{"formula": "Ba2NdFeO6", "sg": "Fm-3m", "xc": "r²SCAN+U", "remark": "4f levels left out", "calculated VBM–CBM gap [eV]": 0.98}
{"formula": "Be4Ni5Si4", "sg": "P-43m", "xc": "r2SCAN meta-GGA", "logarithmic average phonon frequency ω_log in r2SCAN [meV]": 21.2, "defect-free London length λL with the r2SCAN functional [nm]": 41, "ξ_clean (r²SCAN) [nm]": 81, "superconducting gap variation over the Fermi surface (r2SCAN) [%]": 61, "twice the first moment of the Eliashberg function α²F(ω) in r2SCAN [meV²]": 572, "clean-limit depairing current density [MA/cm²]": 75}
{"formula": "AlInO3", "sg": "R3m", "xc": "HSE06 hybrid DFT", "calculated VBM–CBM gap [eV]": 3.93}
{"formula": "KNbS2", "sg": "P63/mmc", "xc": "DD-r²SCANH with spin-orbit coupling", "excess of the smallest direct bandgap over the fundamental bandgap at the DD-r2SCANH level [eV]": 0.40}
{"formula": "CrTi2V2O8", "sg": "Pc", "xc": "r²SCAN+U with the gap of HSE06, with independent particles", "extinction coefficient κ of the film at a wavelength of 193 nm": 1.09, "optical constant n of the film at a wavelength of 193 nm": 2.20}
{"formula": "A15 ReMo3", "xc": "r2SCAN meta-GGA", "ρ [g/cc]": 12.66, "formation energy with respect to competing phases [meV atom⁻¹]": 14, "E_coh per atom [eV per atom]": 6.10, "DOS at the Fermi level [per eV per atom]": 0.74}
{"formula": "LiTiO2", "sg": "Pmc21", "xc": "r2SCAN meta-GGA", "mean absorption cross section per unit volume of a small sphere in water at wavelengths from 400 to 700 nm [μm² per μm³]": 18.4}
{"formula": "LiFe2CrRh2O8", "sg": "P43212", "xc": "r²SCAN+U", "modulus of elasticity in shear [GPa]": 65, "Young's modulus E [GPa]": 176}
{"formula": "zircon-type tantalum orthoborate", "xc": "r2SCAN meta-GGA", "direction-averaged CLTE at 300 K (full QHA with r2SCAN) [ppm/K]": 3.1, "proportion of the positive part of the thermal expansion coefficient α at 300 K cancelled by phonons with Grüneisen parameter γ < 0, from the r2SCAN functional [%]": 2, "r2SCAN-calculated κph/CLTE at T = 300 K [MW/m]": 15.04}
{"formula": "Hf2TaO2N3", "sg": "Cmcm", "xc": "r2SCAN meta-GGA", "mean atomic volume [Å3/atom]": 13.5}
{"formula": "NaSbSe2", "sg": "P3_112", "xc": "r²SCAN+rVV10", "mean atomic volume [Å3/atom]": 25.4}
{"formula": "Lu2Si2O7", "sg": "P21/c", "xc": "r2SCAN meta-GGA", "mean atomic volume [Å3/atom]": 12.4, "measured": "Lu2Si2O7 (C2/m): volume = 12.51 Å³/atom (293 K, diffraction)"}
{"formula": "CdNi4Dy", "sg": "F-43m", "xc": "r2SCAN meta-GGA", "ρ [g/cc]": 10.07, "formation energy with respect to competing phases [meV atom⁻¹]": -44, "DOS at the Fermi level [per eV per atom]": 0.50}
{"formula": "PtI2 (platinous iodide)", "sg": "Cmce", "xc": "HSEsol", "enthalpy of formation [eV per atom]": -0.24, "measured": "PtI2 (phase not stated): formation enthalpy = -17.15 kJ/mol (298 K)"}
{"formula": "SnAl3KP4", "sg": "P3m1", "case": "temperature: 300, mass of: K, mass: 85.5", "xc": "Boltzmann equation in PET-MAD, on a structure that the potential relaxed and DFT didn't, with K's mass set to 85.5", "average lattice thermal conductivity at 300 K from the Boltzmann transport equation (machine-learned potential, mass of one element changed) [W/(m K)]": 8.57, "lattice thermal conductivity along the most conductive direction at 300 K from the Boltzmann transport equation (machine-learned potential, atomic mass of one element changed) [W/(m K)]": 11.73, "lattice thermal conductivity along the least conductive direction at 300 K (BTE, machine-learned potential, atomic mass of one element changed) [W/(m K)]": 2.25, "MLIP-BTE phonon thermal conductivity anisotropy factor (highest/lowest direction) at 300 K with one element's atomic mass modified": 5.20, "MLIP-BTE mean phonon thermal conductivity κph at 300 K with no isotopic disorder and the atomic mass of one element replaced [W/(m K)]": 8.77, "average phonon linewidth-to-frequency ratio at 300 K from the Boltzmann transport equation using a machine-learned potential with the mass of one element altered [%]": 0.70}
{"formula": "AlTl2KF6", "sg": "Fm-3m", "xc": "r²SCAN+rVV10", "calculated VBM–CBM gap [eV]": 4.95}
{"formula": "tolovkite (IrSbS)", "sg": "P2_13", "case": "temperature: 300", "xc": "HSE06 hybrid DFT", "phonon thermal conductivity in the direction of highest conductivity at 300 K from HSE06 Boltzmann transport calculations [W/(m K)]": 30.51, "isotropic average of κl at 300 K in the absence of isotopic disorder (HSE06 Boltzmann transport calculation) [W/(m K)]": 31.10, "fractional four-phonon scattering rate Γ4/Γ_tot of heat-carrying phonons at 300 K from the HSE06 Boltzmann transport equation (BTE) [%]": 3.1, "MFP below which phonons contribute 50% of κ_lat at 300 K (HSE06, BTE) [nm]": 179.9, "κph(300 K) along a from HSE06 Boltzmann transport calculations [W/(m K)]": 30.51, "bb component of the lattice thermal conductivity tensor at 300 K (BTE with HSE06 force constants) [W/(m K)]": 30.51}
{"formula": "Pd2Mn", "sg": "Immm", "case": "compare: structure", "xc": "LDA against the same structure relaxed again", "LDA energy above the lower-energy polymorph in the trial report [meV atom⁻¹]": 26}
{"formula": "ScY2CS2", "sg": "P6_3/mmc", "xc": "DFT (PBEsol)", "bulk elastic modulus [GPa]": 109}
{"formula": "Ga2Mn6Na3As6Te2", "sg": "P-3m1", "xc": "r2SCAN meta-GGA", "mean atomic volume [Å3/atom]": 24.4}
{"formula": "Ti2YLaO5S2", "sg": "P4/nmm", "xc": "r²SCAN, of the electrons alone, at long wavelengths", "birefringence Δn": 0.002, "real part of the refractive index": 2.489}
{"formula": "Cu4Ga3", "sg": "R3m", "xc": "r2SCAN meta-GGA", "mean atomic volume [Å3/atom]": 13.7}
{"formula": "TaGeAs", "sg": "P4/nmm", "xc": "DFT (PBEsol)", "calculated VBM–CBM gap [eV]": 0.00}
{"formula": "Sr2RhCd", "sg": "Fm-3m", "xc": "r2SCAN meta-GGA", "total magnetic moment per atom [μB/atom]": 0.00}